Calculations on Zn4SeS3 (P-43m) with DFT-LDA yield a static permittivity of 9.1. With GGA-PBEsol, we obtain for ordered LaBr2.5Cl0.5 (Pm, #6) a static permittivity of 9.7. Calculations on Sc3InAlGaN6 (Cm, #8) with r²SCAN yield a static permittivity of 43.1. When LiNbO3 (R3c) is measured, the static permittivity is 28 (single crystal, along polar axis). With r²SCAN, we obtain for ferroelectric lithium niobate a static permittivity of 34.3. With GGA-PBEsol, we obtain for KAgAlF5 (Pmmm) a static permittivity of 9.0. Calculations on Sr2HfGeO6 (Fm-3m) with GGA-PBEsol yield a static permittivity of 28.2. With PBE+D3(BJ), we obtain for tetragonal bismuth oxybromide (P4/nmm, #129) a static permittivity of 40.3. Calculations on SrCaOsH6 (F-43m, #216) with PW91 yield a static permittivity of 11.8. Calculations on KInSe2 (I-42d) with GGA-PBE yield a static permittivity of 11.2. Calculations on ordered K2Se2.5S0.5 (Cm, #8) with r2SCAN+D3(BJ) (remark: doubtful) yield a static permittivity of 7.8. When Hf0.5Zr0.5O2 (orthorhombic Pca2_1 (ferroelectric), Pca21) is measured, the static permittivity is 32 (film, 10 nm, 300 K, capacitance-electric field measurement). Calculations on ordered Hf0.5Zr0.5O2 (P2_1, #4) with GGA-PBEsol yield a static permittivity of 18.9. Calculations on Cu3VSe3S (R3m, #160) with GGA-PBE (remark: doubtful) yield a static permittivity of 8.3. Calculations on CaMgO4 (P2_1/c, #14) with GGA-PBEsol yield a static permittivity of 10.1. With GGA-PBE, we obtain for Ti2GeO6 (C2) a static permittivity of 7.3. Calculations on Sn3Ge2SiN8 (Pm) with GGA-PBEsol (remark: doubtful) yield a static permittivity of 15.0. With GGA-PBEsol, we obtain for KSbO3 (potassium metaantimonate) (R-3, #148) a static permittivity of 7.5. With GGA-PBE, we obtain for Hf2ZrTiO8 (P-42m, #111) a static permittivity of 32.2. With GGA-PBE, we obtain for SnSi2O6 (C2, #5) a static permittivity of 5.7. With GGA-PBEsol, we obtain for Mg2CdS3 (Cmc2_1, #36) a static permittivity of 7.5. Calculations on Li8S3O (Pm-3m, #221) with r²SCAN yield a static permittivity of 10.6. With GGA-PBE, we obtain for ordered Al0.75Ga0.25As (P-43m, #215) (remark: doubtful) a static permittivity of 12.8. With GGA-PBEsol, we obtain for YSc2InN4 (I4/mmm) (remark: doubtful) a static permittivity of 118.8. As measured, Ge3N4 (phase not stated) has a static permittivity of 6.5 (film). Calculations on beta-Ge3N4 (P63/m) with GGA-PBEsol yield a static permittivity of 10.2. With GGA-PBEsol, we obtain for Na3Li3CdBr8 (C2/m, #12) a static permittivity of 19.3. Calculations on CdMg2ZnS2Se2 (Cmm2, #35) with GGA-PBEsol yield a static permittivity of 8.4. With PBE+D3(BJ), we obtain for Mg2CdCl6 (P-31m, #162) a static permittivity of 6.0. Calculations on Y2SiGeO7 (Cm, #8) with GGA-PBEsol yield a static permittivity of 10.1. With GGA-PBEsol, we obtain for Ga4P3As (Cm) a static permittivity of 13.3. Calculations on BaPbTi2O6 (I4mm, #107) with GGA-PBEsol yield a static permittivity of 185.6. With GGA-PBEsol, we obtain for K2Se3 (Cmc21) (remark: doubtful) a static permittivity of 12.4. With GGA-PBEsol, we obtain for ScCu3In2O6 (C2/m, #12) (remark: doubtful) a static permittivity of 10.6. With GGA-PBE, we obtain for ScAlSb2 (R3m) (remark: doubtful) a static permittivity of 14.2.